DFT results

Compound	Space group	Case	Functional	Remark	Result	measured
KRhSe2	R3m	-	HSE06	-	lowest zone-center optical phonon frequency (negative if imaginary) 97.50 cm⁻¹	-
CaHOBr	P6_3mc	-	HSE06	-	lowest zone-center optical phonon frequency (negative if imaginary) 46.89 cm⁻¹	-
Ga2InAsSb2	Imm2	-	LDA	-	volume 27.8 Å³/atom	-
Ag2AsS3	Imm2	ε_biax = -4.5% in the (100) plane, all other strains zero	PBEsol	-	mean distance to the closest neighbouring atom 2.296 Å; shortest center-to-vertex distance in the As coordination polyhedron 2.206 Å; distance from arsenic to the furthest atom in its first coordination sphere 2.336 Å	-
K2PtAs2	Cmcm	at the lattice parameters of K2PtP2	r2SCAN	without LO-TO splitting	highest Γ-point phonon frequency 292 cm⁻¹	-
CsMgInBr2Cl4	C2	-	TM	-	formation energy from the elements -1.66 eV atom⁻¹	-
NbRh2	P6_3/mmc	-	PBEsol	-	lowest zone-center optical phonon frequency (negative if imaginary) 32.59 cm⁻¹; phonon-limited basal-plane resistivity at 300 K 88.62 μΩ-cm; phonon contribution to the c-axis resistivity at 300 K 43.78 μΩ-cm; electron-phonon mass enhancement parameter λ 0.960; electronic mean free path at T = 300 K 2.151 nm	-
HfH2SeS	C2/m	-	r2SCAN+D3(BJ)	doubtful: the cell may not be fully relaxed	maximum zone-centre phonon frequency ω_max of the modelled cell 4349 cm⁻¹	-
La3AlC	Pm-3m	-	HSE06	-	density of electronic states g(E) within roughly 0.2 eV on either side of the Fermi level 0.431 states/eV per atom	-
Ni2In3	P-3m1	-	r2SCAN	-	formation energy from the elements -0.22 eV atom⁻¹	formation enthalpy -103.6 kJ/mol (298.15 K, experimental value quoted from Schmid)
V2MnFeRu4	I4/mmm	-	r2SCAN	without LO-TO splitting	highest Γ-point phonon frequency 294 cm⁻¹	-
Sr2K2AsPO8	Amm2	on the lattice of Sr2Ag2AsPO8	PBEsol	without LO-TO splitting	highest Γ-point phonon frequency 1089 cm⁻¹	-
TaRu5Si4	P4/mmm	-	LDA	-	formation energy from the elements -0.62 eV atom⁻¹	-
CsK2I3	P-3m1	-	PBEsol	-	volume 46.9 Å³/atom	-
BaB2SnO6	R-3	-	MACE-MPA-0 (machine-learned potential)	-	formation energy from the elements -2.56 eV atom⁻¹	-
C2HgN2	I-42d	at 1 GPa	LDA	-	volume 17.7 Å³/atom	C2HgN2 (I-42d) at ambient pressure: volume 20.90 Å³/atom (diffraction)
ZnMg3S3Se	R3m	+1.5% biaxial strain in the (11-20) plane	HSE06	-	calculated Eg 3.13 eV	-
SrCaNCl	P-3m1	-	SG4	-	formation energy from the elements -1.45 eV atom⁻¹	-
ordered Sr0.75Ca0.25Ag2	Cm	-	PBEsol	-	bulk modulus K 52 GPa	-
Cd3ZnSTe3	P3m1	-	PET-OMat-S+D3(BJ) (machine-learned potential)	without LO-TO splitting	highest Γ-point phonon frequency 269 cm⁻¹	-
zircon-type lutetium orthovanadate	I4_1/amd	under 6 GPa pressure	r2SCAN+SOC	-	calculated min. direct gap 3.343 eV	LuVO4 (I41/amd) at ambient pressure: band gap 3.8 eV (single crystal)
Li3H3I2ClBr3	Cm	-	r2SCAN	-	average ε∞ 2.811; long-wavelength refractive index n∞ averaged over polarisation directions 1.676	-
KZnHgGaSe4	I-4	-	MACE-MPA-0 (machine-learned potential)	-	c11 41.91 GPa; c12 32.24 GPa; c13 34.50 GPa; c33 57.50 GPa; c44 -3.85 GPa; maximum zone-centre phonon frequency ω_max of the modelled cell 202.4 cm⁻¹	-
Ba2SrZn	P4/mmm	-	WC	-	formation energy from the elements -0.08 eV atom⁻¹	-
zinc-blende cadmium selenide	-	ε_biax = +3% in the (111) plane, all other strains zero	MS2	-	calculated Eg 0.72 eV	unstrained CdSe (sphalerite, F-43m): band gap 1.7 eV (300 K, direct)
Sc6Co3NiZn2	I4mm	-	r2SCAN	doubtful	volume 16.6 Å³/atom	-
CaMg3C4N8	R-3m	-	PET-OMAD-S (machine-learned potential)	-	formation energy from the elements -0.74 eV atom⁻¹	-
RbNaMg2P2	P4mm	-	HSE06	-	calculated Eg 1.93 eV	-
Y3GaO6	Cmc21	-	r2SCAN	-	lowest zone-center optical phonon frequency (negative if imaginary) 93.43 cm⁻¹	-
KIn3F4	Pm	-	MS0	-	hole effective mass (harmonic mean over directions) 0.741 m₀	-
vanadium digermanide	I4/mmm	-	r2SCAN	-	density of electronic states g(E) within roughly 0.2 eV on either side of the Fermi level 0.407 states/eV per atom; average band velocity magnitude at EF 5.193 10⁵ m/s; polycrystalline shear modulus in the Voigt-Reuss-Hill approximation 115.0 GPa; aggregate Young's modulus Y (VRH) 273.1 GPa; c11 232.1 GPa; c12 122.9 GPa	-
Ca2In2O5	I-42m	-	PBEsol	-	Debye temperature from elastic wave velocities 360.4 K	-